Computed values

crystal  symmetry  system  functional  remark  result  experimental value
hexagonal ZrMoS₄  P6̄m2  uniaxial [0001] strain of +0.8%  PBE+D3(BJ)  -  volume 19.5 Å³ per atom  -
cubic VMn₂Tl  Fm3̄m  -  PBEsol  doubtful  lowest zone-center optical phonon frequency (negative if imaginary) 157.5 cm⁻¹  -
trigonal ordered In₀.₅Al₀.₅P₀.₅Sb₀.₅  P3m1  biaxial ε∥ = +1%, (101̄0) plane  PBE  -  electronic DOS in a window of about ±0.2 eV centered on the Fermi energy 0.087 states/eV per atom; E_strain 1.741 meV/atom; avg. in-plane stress (+ = tension) 0.980 GPa  -
bcc tungsten  -  -  BLYP  -  electronic DOS in a window of about ±0.2 eV centered on the Fermi energy 0.476 states/eV per atom; avg. Fermi velocity vF 8.424 10⁵ m/s; direction-averaged Drude plasma frequency 8.102 eV; bulk resistivity × MFP, directional mean 7.475 10⁻¹⁶ Ω m²  plasma energy 7 eV (infrared surface-wave interferometry); W (Im-3m): product of resistivity and mean free path 10.1 10⁻¹⁶ Ω m² (film, by Fuchs' model, Fuchs-Sondheimer fit of resistivity against thickness)
AgBr (silver bromide)  -  two-dimensional crystal, keeping the AgI lattice  r2SCAN+D3(BJ)  -  conduction band minimum below the vacuum level 4.27 eV  -
tetragonal TiNb₃Ir₈  P4̄m2  -  PBE  -  electronic DOS in a window of about ±0.4 eV centered on the Fermi energy 1.241 states/eV per atom  -
cubic cesium cadmium chloride  -  biaxial ε∥ = -1.5%, (001) plane  SevenNet-l3i5+D3(BJ) (machine-learned potential)  -  volume 28.7 Å³ per atom  unstrained CsCdCl3 (Pm-3m): volume 28.12 Å³/atom (diffraction)
rhombohedral Nb₃N₂  R3̄m  biaxial ε∥ = +2%, (0001) plane  PBE  -  unit-cell parameter a 3.177 angstrom; lattice constant c 22.05 angstrom; theoretical density 7.929 g/cm3; average nearest-neighbour interatomic distance 2.189 angstrom; shortest bond length from Nb to its first coordination sphere 2.177 angstrom; d_max from Nb to its first coordination shell 2.235 angstrom  -